First-principles data

DFT (PBEsol) predicts that ZrSiSe4 (space group P-4m2) has a length of lattice vector a of 4.413 Å, a unit-cell edge length c of 6.862 Å, a calculated density of 5.407 g/cc, a mean nearest-neighbour (NN) spacing of 2.541 Å, a smallest first-neighbour distance of selenium of 2.513 Å and a longest Se bond length in the first coordination shell of 2.569 Å.
DFT (PBEsol) predicts that B2 CoFe has a length of lattice vector a of 2.800 Å, a calculated density of 8.684 g/cc and a mean nearest-neighbour (NN) spacing of 2.425 Å. Measurements on it find a = 2.86 Å (wairauite) and a density of 8.23 g/cm³ (wairauite, calculated from X-ray cell).
r2SCAN meta-GGA gives tetragonal thallium monoselenide (space group I4/mcm) a length of lattice vector a of 8.146 Å, a unit-cell edge length c of 7.084 Å, a calculated density of 8.006 g/cc and a mean nearest-neighbour (NN) spacing of 2.897 Å. In experiments on it, a = 8.02, c = 7 Å (tetragonal, single crystal, X-ray diffraction) and the density is 8.2 g/cm³ (tetragonal).
rev-vdW-DF2 gives manganese phosphorus trisulfide (space group C2/m) a length of lattice vector a of 5.994 Å, a unit-cell parameter b of 10.39 Å, a unit-cell edge length c of 6.696 Å, a calculated density of 3.034 g/cc, a mean nearest-neighbour (NN) spacing of 2.149 Å and a ∠(a, c) of the conventional cell of 107.2 deg. In experiments on MnPS3 (C2/m), a = 6.077, b = 10.55, c = 6.805 Å (monoclinic layered, powder XRD, on the paper's own axes).